DFT results

With PET-OMAD-S (machine-learned potential), we obtain for Pb5C2Ge3 (I-4m2) a volume per atom of 25.7 Å³/atom.
Calculations on a 2D form of SnO (+4% equibiaxial in-plane strain) with DFT-PBEsol yield an E$_{strain}$ of 23.63 meV/atom and an average in-plane stress (tensile positive) of 2.539 N/m.
Calculations on CsCl-type AlPd (+1.6% strain applied along the [110] axis) with DFT-PBE (remark: without LO-TO splitting) yield a top zone-centre optical mode of 233 1/cm.
Calculations on SiGe (Ama2, #40) ([010] axis strained by +2%, remaining dimensions unchanged) with DFT-PBEsol yield a lowest zone-center optical phonon frequency (negative if imaginary) of 66.62 1/cm.
With DFT-PBE, we obtain for GeTiO$_3$ (Amm2, #38) a volume per atom of 12.6 Å³/atom.
Calculations on K$_2$LiVS$_4$ (Fddd, #70) with PET-OMat-S (machine-learned potential) yield a formation energy from the elements of -1.19 eV per atom.
With DFT-PBE, we obtain for Ta$_4$Ni$_2$B (Fd$\bar{3}$m, #227) a formation energy from the elements of -0.31 eV per atom.
Calculations on a 2D form of MoW$_2$Se$_6$ with HSE06@PBE yield an electron affinity of 3.20 eV.
Calculations on cubic Li$_2$S ((001) in-plane biaxial strain of -2%) with GW (G₀W₀@PBE) yield a calculated minimum direct energy gap of 6.198 eV.
Calculations on Al$_2$AsP (P3m1, #156) with WC yield a calculated electronic band gap of 1.14 eV.
With r2SCAN+rVV10, we obtain for AlPN2 (P-6m2) a N(E) within ~0.2 eV of E$_F$ of 0.367 states/eV per atom.
Calculations on a 2D form of MnBr$_2$ with PET-OMat-S (machine-learned potential) yield a lowest zone-center optical phonon frequency (negative if imaginary) of 77.21 1/cm.
As measured, MoN (P63mc) has a volume of 10.01 Å³/atom (diffraction). With DFT-PBE, we obtain for NiAs-type MoN (P6$_3$/mmc, #194) a volume per atom of 10.0 Å³/atom.
With rev-vdW-DF2, we obtain for a 2D form of GeSb$_2$S$_4$ (lattice parameters set to GeSb$_2$Se$_4$ values) a mean nearest-neighbour distance of 2.689 Å, a thickness between the outermost atoms of 9.655 Å and an average distance from the S site to the atoms in its nearest-neighbour shell of 2.757 Å.
Calculations on PdNi$_3$Si$_4$ (Pm, #6) with PET-OMat-S (machine-learned potential) (remark: without LO-TO splitting) yield a top zone-centre optical mode of 404 1/cm.
Calculations on InGaS$_2$ (P$\bar{3}$m1, #164) with r2SCAN+rVV10 yield a lowest zone-center optical phonon frequency (negative if imaginary) of 19.15 1/cm.